Calculated properties

Crystal	Space group	System	experimental value	Method	Remark	Result
orthorhombic vanadium niobium antimonide V2NbSb	Ama2	keeping the Ti2NbSb lattice	-	r²SCAN	doubtful	electron-phonon coupling constant λ 0.516; electrons' mean free path at 300 K 2.003 nm
hexagonal Ga2S3	-	(0001) plane strained biaxially by +1%	unstrained Ga2S3 (Cc): volume 21.34 Å³/atom (294 K, diffraction)	MACE-MPA-0 (machine-learned potential)	-	volume 23.4 Å³/atom
orthorhombic rubidium tantalum niobium sulfide Rb2TaNbS6	Imm2	-	-	SCAN+rVV10	-	energy of formation -1.25 eV/atom
trigonal In2Ga2NAs3	P3m1	-	-	HSE06	-	theoretical band gap 0.00 eV
T′-La2CuO4	I4/mmm	(001) plane strained biaxially by +1%	-	LDA	-	density of states within about 0.2 eV of the Fermi level 0.219 states/eV per atom
CuSc2O	R3m	-1.5% biaxial strain in the (0001) plane	-	SevenNet-0 (machine-learned potential)	-	energy relative to the unstrained cell 3.685 meV/atom; mean in-plane stress, positive in tension -3.081 GPa
B2 NiMn	Pm-3m	-	volume 13.23 Å³/atom (diffraction)	r²SCAN	-	volume 12.5 Å³/atom
monoclinic bismuth niobium oxide BiNbO4	C2/c	(001) plane strained biaxially by -2%	unstrained BiNbO4 (P-1): band gap 3.36 eV (powder, diffuse reflectance)	LDA	-	theoretical smallest direct gap 2.651 eV
r-BN	R3m	uniaxially strained by -2% along [11-20]	BN (hexagonal (layered), P63/mmc): smallest direct gap 6.42 eV (film, 300 K, photocurrent excitation spectroscopy)	r2SCAN+rVV10	-	theoretical smallest direct gap 5.411 eV
tetragonal Ir4Pt2NiRhAl4	I4mm	-	-	PET-OMat-S (machine-learned potential)	-	bulk modulus 218 GPa
tetragonal intermetallic LaYPd2	P4/mmm	-	-	r2SCAN+SOC	-	density of states within about 0.2 eV of the Fermi level 0.738 states/eV per atom; mean Fermi velocity 5.030 10⁵ m/s
rhombohedral Na2CaGeCl6	R3	external pressure of 0.5 GPa	-	HSE06	-	theoretical band gap 5.07 eV